Mo3WNb3 in Fmm2 | MACE-MPA-0 (machine-learned potential) | formation energy per atom -0.04 eV per atom
NbPbO3 in Pm-3m, on the lattice of PbTiO3 | LDA | DOS near EF (about ±0.2 eV) 0.351 states/eV per atom
B4P3As in Amm2 | GFN1-xTB (tight binding) | average volume per atom 12.3 A^3/atom
Ni2Pd in C2/m | PBEsol | average distance from the Pd site to its 12 nearest neighbors 2.591 Å
Ta3HfSi2C6 in P3m1 | HSE06 | DOS near EF (about ±0.4 eV) 0.179 states/eV per atom
CrRb2Cl2Br2 in I4/mmm, spins alternating (110) planes | PBEsol | average volume per atom 29.4 A^3/atom
vacancy-ordered double perovskite Rb2PtCl6 in Fm-3m, +1% biaxial strain in the (001) plane, other dimensions held | MS-PBEl (remark: doubtful) | directional harmonic mean hole mass ⟨1/mh*⟩⁻¹ 2.874 m_e
C12H4N4S3 in Pna21, at 4.5 GPa | r2SCAN+D3(BJ) | length of lattice vector a 6.456 Å | b-axis length 18.00 Å | cell length c 8.081 Å | crystallographic density Dx 2.124 g/cm³ | ⟨dNN⟩ 1.299 Å | shortest S nearest-neighbour distance 1.603 Å; vs expt.: C12H4N4S3 (Pna21): a = 7.227, b = 18.902, c = 8.36 Å (173 K, diffraction, on the paper's own axes)
Ti3ZrO8 in Pm, -1.2% uniaxial strain along [010] | rigid-ion Morse (force field) | elastic strain energy 1.665 meV/atom | axial stress under uniaxial loading (tensile positive) -3.726 GPa
Al3Ta2 in Cmcm, at 20 GPa | OFR2 | computed electronic band gap 0.00 eV
LN-type SnZnO3 | r2SCAN | electron band mass 0.22 m_e
InTlAu2S4 in P2221 | LDA | DOS near EF (about ±0.4 eV) 0.218 states/eV per atom
Sn3Ag2Ba in P6/mmm | PBEsol | elastic tensor component C33 112.1 GPa | elastic tensor component C44 12.31 GPa | polycrystalline Poisson's ratio ν (Hill average) 0.374 | aggregate compressional wave velocity VP 3.169 km s⁻¹ | S-wave velocity of the polycrystalline material 1.422 km s⁻¹ | θD from the mean sound velocity 160.9 K
Cd2Pb4O4BrCl3 in P1, -1.5% biaxial strain in the (010) plane | r2SCAN+rVV10+SOC | electron band mass 0.50 m_e
coesite (SiO2) in C2/c | DD-RSH-CAM | computed electronic band gap 10.43 eV; vs expt.: SiO2 (quartz, P3121): band gap 9.0 eV (approximate)
monoclinic TaBiBa2O6, -1.5% uniaxial strain along [010] | r2SCAN | electron band mass 0.50 m_e
C18H10Cl2O2Se2 in P-1 | DD-RSH-CAM | computed Eg (direct) 2.767 eV
AlBiPAs in Pmm2 | HSE06 | computed electronic band gap 0.00 eV
ludlockite Fe4PbAs10O22, +0.5% biaxial strain in the (001) plane | r2SCAN+rVV10 (remark: not the ground state) | largest on-site spin moment 4.084 μB
Cu4Zn3 in Immm, at 5 GPa | HSE06 | computed electronic band gap 0.00 eV
MoNbS2Se2 in R3m | rev-vdW-DF2 | formation energy per atom -0.95 eV per atom
C6H2Br2N2O in P212121, at 1 GPa | r2SCAN+D3(BJ)-ATM | electron band mass 3.60 m_e
C6H3F3 in C2/c, at 1 GPa | PET-MAD-S 1.6+D3(BJ) (machine-learned potential) | average volume per atom 9.9 A^3/atom; vs expt.: C6H3F3 (C2/c) at ambient pressure: volume 11.65 Å³/atom (233 K, diffraction)
MoO3 in Cmcm, +1% uniaxial strain along [010] | BEEF-vdW (remark: doubtful: it relaxed to a cell whose proportions differ from the given one's by over 8%) | computed Eg (direct) 0.986 eV; vs expt.: MoO3 (orthorhombic alpha-MoO3, Pnma): smallest direct gap 3.2 eV (nanostructure, diffuse reflectance spectroscopy)